Simulation summary

SiC [Imm2], N substituting for C, under -3% of biaxial strain in the (110) plane, 25% N by PBEsol -> lattice constant a 2.990 Å, lattice constant b 3.092 Å, lattice constant c 4.228 Å, mean distance from the doped site to its 4 nearest neighbours 1.867 Å, change in volume per atom -0.684 %
GaP [I-4m2, #119], V_Ga (q = 0) defect, biaxially strained by +1.2% in the (001) plane, supercell of 32 atoms, phosphorus-rich by LDA (remark: doubtful: it includes the strain energy of another functional's geometry) -> formation energy 3.91 eV
zincblende SnC [F-43m, #216], (110) slab, 3.6-Å-thick slab passivated with hydrogen by PBE+D3(BJ) -> computed smallest direct gap 3.448 eV
Pd₂Si [P31m, #157], Zn_Pd defect (4-fold site), site fraction 1/18 by PBEsol (remark: doubtful) -> substitution energy 1.34 eV
RuPtCoAl₃ [P4mm, #99], Ni_Ru defect, site fraction 1/4 by PBEsol -> density of states within about 0.4 eV of the Fermi level 0.383 states/eV per atom, largest spin moment on one atom 0.487 μB
InGa₃Al₂N₆ [P3m1, #156], Ge_N defect (next to 3 Ga and 1 In), site fraction 1/18 by PBE+D3(BJ) (remark: doubtful) -> net spin moment of the cell 0.115 μB, largest spin moment on one atom 0.054 μB
CoPdSi2 [P21/m], (010) surface, 4.9 Å film by PBE -> density of states within about 0.2 eV of the Fermi level 0.569 states/eV per atom
GaFeO₃ [R32, #155], In_Ga defect, site fraction 1/8 by PBE (remark: not the ground state) -> net spin moment of the cell 40 μB, largest spin moment on one atom 4.033 μB
CuGaS₂ [P3m1, #156], (11-20) slab, d_slab = 7.6 Å by PBE -> ionization potential 5.14 eV
CuInSSe [R3m, #160], V_S (q = 0) defect, pure-element reservoirs, 28-atom supercell by SevenNet-0 (machine-learned potential) -> formation energy 1.16 eV
Pb₂ZrTiO₆ [Pmm2, #25] by SevenNet-l3i5 (machine-learned potential) -> formation energy -2.37 eV per atom
ordered TaAs₀.₅P₀.₅ [Imm2, #44], (100) slab, d_slab = 6.7 Å by PET-MAD-S 1.6 (machine-learned potential) -> surface energy 2.54 J/m²
GeNiSi, thin (110)-oriented layer, ≈8-Å-thick layer by PBEsol -> lattice constant a 3.915 Å, lattice constant b 5.537 Å, mean distance to the nearest neighbour 2.354 Å, height between the outermost atoms 6.074 Å
chalcopyrite LiInTe₂, Ni_Li defect, site fraction 1/8 by r²SCAN (remark: doubtful) -> computed widest gap near the Fermi level 0.656 eV, computed gap between filled and empty levels 0.000 eV [observed: undoped LiInTe2 (tetragonal, I-42d): band gap = 1.5 eV (direct)]
Mn₃VAl₂B₄ [Cm, #8] by r²SCAN -> mean distance from Mn to its 6 nearest neighbours 2.158 Å, mean distance from V to its 6 nearest neighbours 2.156 Å
RuCuAl₂ [P4/mmm, #123], (110) slab, d_slab = 4.3 Å by PBEsol -> surface energy 1.93 J/m²
antifluorite K₂S, (111) slab, d_slab = 4.3 Å by PW91 (remark: doubtful: it includes the strain energy of another functional's geometry) -> surface energy 0.17 J/m²
HfZr4Se10 [R-3m] by PBE -> density of states within about 0.4 eV of the Fermi level 0.331 states/eV per atom
In₄Te₂SeS [P3m1, #156], S_Se (q = 0) defect, 32-atom supercell by HSE06@PBE -> computed widest gap near the Fermi level 0.441 eV, computed gap between filled and empty levels 0.441 eV
Sn₂Si₄C₅Ge [Pm, #6], In_Sn defect (4-fold site), site fraction 1/4 by PBEsol -> density of states within about 0.4 eV of the Fermi level 0.103 states/eV per atom
PtNiSi₂ [Pmn2₁, #31], (100) slab, d_slab = 3.5 Å by PBE -> density of states within about 0.2 eV of the Fermi level 0.605 states/eV per atom
NbWS₃Se [P3m1, #156], Ta_W defect, site fraction 1/4 by GFN1-xTB (tight binding) -> density of states within about 0.4 eV of the Fermi level 0.665 states/eV per atom
ordered GeS₀.₅Se₀.₅ [Pmc2₁, #26], two-dimensional crystal, layer count 1 by LDA -> computed smallest direct gap 1.312 eV [observed: bulk GeS0.5Se0.5 (alloy, Pnma): smallest direct gap = 1.38 eV (polarised absorption and photoreflectance)]
AgInI₄ [P2/m, #10], two-dimensional crystal, layer count 1 by PBE (remark: doubtful: it includes the strain energy of another functional's geometry) -> formation energy -0.53 eV per atom
Ga₄Al₃BN₄As₄ [P3m1, #156], Sb_As defect (next to 3 Al and 1 Ga), site fraction 1/8 by PBEsol -> substitution energy 1.75 eV
Sc₄AlGaN₆ [Cm, #8] by revPBE -> volume 12.9 Å³ per atom
MoSeTe [P63mc], neutral Se vacancy, 24-atom cell, from the pure elements by LDA (remark: doubtful: it includes the strain energy of another functional's geometry) -> formation energy 3.65 eV
beta-Sn₃N₄ [P6₃/m, #176] by r²SCAN -> mean electron effective mass 0.11 electron masses
ordered Ge₀.₂₅Si₀.₇₅ [R3m, #160], +1.5% in-plane biaxial strain, (0001)-oriented (pseudocubic {111}) by HSE06@PBE -> computed widest gap near the Fermi level 1.077 eV, computed gap between filled and empty levels 1.077 eV
SnGeSi [C2/m, #12], (001) slab, 16.0-Å-thick slab passivated with hydrogen by PBE+D3(BJ) -> ionization potential 4.56 eV
Na₂LiGaAs₂ [Cmce, #64], (110) slab, d_slab = 4.6 Å by LDA -> ionization potential 3.83 eV
bcc Li, (110) slab, d_slab = 12.1 Å by r²SCAN -> surface energy 0.50 J/m²